- tetragonal Zr5WZn2 (space group No. 139), (110) biaxial strain, ε = -2%: hybrid DFT (HSE06) D(E) averaged from about 0.2 eV below to about 0.2 eV above E_F 0.860 states/eV per atom
- trigonal CaIrRhO6 (space group No. 162): DFT (PBEsol) ρ 6.320 g/cm3, average nearest-neighbor distance ⟨d_NN⟩ 1.990 angstrom, cell parameter a 5.210 angstrom, c-axis length 9.638 angstrom, mean bond length between the Ca site and its 6 nearest neighbours 2.373 angstrom
- cubic NbV4Co (space group No. 216): hybrid DFT (HSE06) D(E) averaged from about 0.2 eV below to about 0.2 eV above E_F 0.549 states/eV per atom, spin polarization around the Fermi energy 26.01 %, maximum local spin moment 2.257 μ_B
- tetragonal Ca6SiGeO2 (space group No. 123): DFT (PBEsol) theoretical E_gap 0.00 eV; vs observed: Ca6SiGeO2 (alloy, Pnma): band gap 0.84 eV (diffuse reflectance)
- tetragonal BaAgZn6 (space group No. 123): DFT (r2SCAN) cell parameter a 4.527 angstrom, c-axis length 8.018 angstrom, ρ 6.441 g/cm3, average nearest-neighbor distance ⟨d_NN⟩ 2.720 angstrom
- BaBi2Sc2O7 (space group R32): SevenNet-l3i5 (machine-learned potential) formation energy from the elements -2.33 eV per atom
- monoclinic Ga7P6Sb (space group No. 8): PET-OMAD-S (machine-learned potential) Debye temperature from elastic constants 362.0 K
- In2AlP2As (space group Cm): optB88-vdW harmonic mean of the directional hole effective masses 0.131 m_e
- tetragonal MgMnZn2N (space group No. 123), using the MgMnNi2N cell parameters: OFR2 D(E) averaged from about 0.2 eV below to about 0.2 eV above E_F 0.371 states/eV per atom, spin polarization around the Fermi energy -12.25 %, maximum local spin moment 2.346 μ_B
- trigonal Sc2H2IBr3 (space group No. 156): HSE06+D3 theoretical smallest direct gap 3.174 eV
- zinc-blende ZnPo: SCAN+rVV10 formation energy from the elements -0.17 eV per atom
- Co3Pd5 (space group P4/mmm): PBEsol+DMFT largest persistent d-electron local moment in the paramagnet 1.853 μ_B, max. d-shell μ_inst 1.983 μ_B